Calculated properties

Crystal & Space group & System & Theory & Calculated band-gap energy [eV] & experimental value \\
\hline
Hf2WTiO8 & Cmm2 & -3.6% uniaxial strain along [001] & DFT (LDA) & 0.00 & - \\
Ca$_{2}$F$_{3}$Cl & R3m, rhombohedral & at 6 GPa & HSE06@PBE & 7.83 & - \\
Sb4Se3Te3 & - & sheet, +3% biaxial strain in its plane & HSE06@PBE & 0.44 & - \\
InGaN2 & P-4m2 & +3% uniaxial strain along [110] & DFT (r2SCAN) & 0.60 & In0.5Ga0.5N (alloy, wurtzite, P63mc): band gap 1.75 eV (film, 295 K, optical absorption) \\